indium monoiodide (space group #63) (+0.8% strain applied along the [010] axis) was studied in DFT-PBEsol, where its average volume per atom equals 35 Å3/atom. Experimentally, unstrained InI (Cmcm) has a volume of 37.35 Å³/atom (diffraction).
Within CHGNet 0.3.0 (machine-learned potential), SnPb3Se4 (space group #65) ((001) in-plane biaxial strain of -1.5%) is found to have an average volume per atom of 29 Å3/atom.
GaBAsSb (space group #160) (at p = 1 GPa) was studied in PET-OMat-S (machine-learned potential), where its average volume per atom equals 20 Å3/atom.
Within PET-OMat-S (machine-learned potential), BiRuFe2O6 (space group #146) is found to have an average volume per atom of 12 Å3/atom.
Within DFT-PBEsol, Cr3O (space group P-31c) is found to have an average volume per atom of 10 Å3/atom.
Within PBE+U, Li5Fe7O12 (space group #5) is found to have an average volume per atom of 9 Å3/atom.
PtIrSi2 (space group #31) ((001) in-plane biaxial strain of -1%) was studied in DFT-PBE, where its average volume per atom equals 15 Å3/atom.
In2GaPAs2 (space group Imm2) was studied in SevenNet-0 (machine-learned potential), where its average volume per atom equals 26 Å3/atom.